Computed values

r²SCAN gives Si5CGe4 (space group R3m) (-3% uniaxial strain along [0001]) an a of 3.798 angstrom, a unit-cell parameter c of 44.98 angstrom, a crystal density of 3.928 g/cm3, an average nearest-neighbor distance of 2.235 angstrom, a smallest first-neighbour distance of germanium of 2.332 angstrom and a maximum distance from Ge to its first-shell neighbors of 2.347 angstrom.
As measured, TiO2 (Pbcn) has a = 4.531, b = 5.501, c = 4.906 Å (powder, on the paper's own axes) and a density of 4350 kg/m³ (α-PbO2 type, theoretical density from unit cell). r²SCAN predicts that titania-II (space group Pbcn) has an a of 4.546 angstrom, a b of 5.513 angstrom, a unit-cell parameter c of 4.894 angstrom, a crystal density of 4.325 g/cm3 and an average nearest-neighbor distance of 1.869 angstrom.
HSE06 gives MgPb2SnS4 (space group C2/m) (at 3 GPa) an a of 13.34 angstrom, a b of 3.984 angstrom, a unit-cell parameter c of 6.986 angstrom, a crystal density of 6.238 g/cm3, an average nearest-neighbor distance of 2.708 angstrom and a mean distance d_avg of the 6 nearest atoms from the S site of 2.842 angstrom.
r²SCAN predicts that GaAlNAs (space group P3m1) (at 9 GPa) has an a of 3.478 angstrom, a unit-cell parameter c of 5.844 angstrom, a crystal density of 5.035 g/cm3, an average nearest-neighbor distance of 2.017 angstrom, a smallest first-neighbour distance of aluminum of 1.850 angstrom and a maximum distance from Al to its first-shell neighbors of 1.850 angstrom.
r2SCAN+D3(BJ) gives ordered Hf0.5Zr0.5S2 (space group C2/m) (-4.5% uniaxial strain along [010]) an a of 12.22 angstrom, a b of 3.484 angstrom, a unit-cell parameter c of 6.370 angstrom, a crystal density of 4.939 g/cm3, an average nearest-neighbor distance of 2.523 angstrom and a smallest first-neighbour distance of sulfur of 2.512 angstrom.
Experimentally, BN (graphite-like, P63/mmc) at ambient pressure has a density of 2.25 g/cm³ (crystal specific gravity). Experimentally, BN (hexagonal, graphite-like (B12), P63/mmc) at ambient pressure has a = 2.51, c = 6.69 Å. r2SCAN+rVV10 predicts that h-boron nitride (space group P63/mmc) (at 8 GPa) has an a of 2.488 angstrom, a unit-cell parameter c of 5.789 angstrom, a crystal density of 2.656 g/cm3, an average nearest-neighbor distance of 1.436 angstrom, a smallest first-neighbour distance of boron of 1.436 angstrom and a maximum distance from B to its first-shell neighbors of 1.436 angstrom.
r²SCAN predicts that zinc-blende SiGe (space group F-43m) has an a of 5.544 angstrom, a crystal density of 3.927 g/cm3, an average nearest-neighbor distance of 2.400 angstrom and a min. NN distance for Si of 2.400 angstrom.
r²SCAN predicts that LaYO4 (space group P1) (+1.5% biaxial strain in the (010) plane) has an a of 5.651 angstrom, a b of 5.530 angstrom, a unit-cell parameter c of 5.915 angstrom, a crystal density of 5.595 g/cm3, an average nearest-neighbor distance of 2.007 angstrom and a smallest first-neighbour distance of yttrium of 2.210 angstrom.
r²SCAN predicts that Hf2N2S (space group P-3m1) (at 4 GPa) has an a of 3.547 angstrom, a unit-cell parameter c of 6.343 angstrom, a crystal density of 10.02 g/cm3, an average nearest-neighbor distance of 2.232 angstrom, a smallest first-neighbour distance of sulfur of 2.776 angstrom and a maximum distance from S to its first-shell neighbors of 3.092 angstrom.
r²SCAN gives ordered Cs1.5Rb0.5Te (space group P-4m2) (-1.5% biaxial strain in the (001) plane) an a of 6.179 angstrom, a unit-cell parameter c of 8.993 angstrom, a crystal density of 3.576 g/cm3, an average nearest-neighbor distance of 3.810 angstrom, a smallest first-neighbour distance of rubidium of 3.789 angstrom and a maximum distance from Rb to its first-shell neighbors of 3.789 angstrom.
r²SCAN predicts that Al3P2Sb (space group I-4m2) (+1% uniaxial strain along [001]) has an a of 4.021 angstrom, a unit-cell parameter c of 17.28 angstrom, a crystal density of 3.147 g/cm3, an average nearest-neighbor distance of 2.442 angstrom, a smallest first-neighbour distance of aluminum of 2.408 angstrom and a maximum distance from Al to its first-shell neighbors of 2.610 angstrom.
Measurements on unstrained Nb4N5 (I4/m) find a = 6.873, c = 4.298 Å (diffraction). r²SCAN predicts that Nb4N5 (space group I4/m) (+1.6% biaxial strain in the (001) plane) has an a of 6.993 angstrom, a unit-cell parameter c of 4.245 angstrom, a crystal density of 7.065 g/cm3, an average nearest-neighbor distance of 2.114 angstrom, a smallest first-neighbour distance of niobium of 2.097 angstrom and a maximum distance from Nb to its first-shell neighbors of 2.269 angstrom.
r²SCAN predicts that L12 Ni3Pd has an a of 3.608 angstrom, a crystal density of 9.990 g/cm3 and an average nearest-neighbor distance of 2.551 angstrom.
r²SCAN gives ordered Ga0.5Al0.5As (space group P3m1) (+1% biaxial strain in the (0001) plane) an a of 4.040 angstrom, a unit-cell parameter c of 6.565 angstrom, a crystal density of 4.413 g/cm3, an average nearest-neighbor distance of 2.467 angstrom, a smallest first-neighbour distance of gallium of 2.466 angstrom and a maximum distance from Ga to its first-shell neighbors of 2.475 angstrom.
r²SCAN gives ordered Ta0.5Nb0.5As2 (space group P1) an a of 3.418 angstrom, a b of 4.986 angstrom, a unit-cell parameter c of 7.056 angstrom, a crystal density of 8.752 g/cm3, an average nearest-neighbor distance of 2.605 angstrom and an average distance from As to its 6 nearest neighbors of 2.732 angstrom.
HSE06 predicts that Ag2HgSiSTe3 (space group Cm) has an a of 9.156 angstrom, a b of 8.671 angstrom, a unit-cell parameter c of 7.447 angstrom, a crystal density of 5.974 g/cm3, an average nearest-neighbor distance of 2.459 angstrom and an angle between the a and c axes of the conventional cell of 126.1 degrees.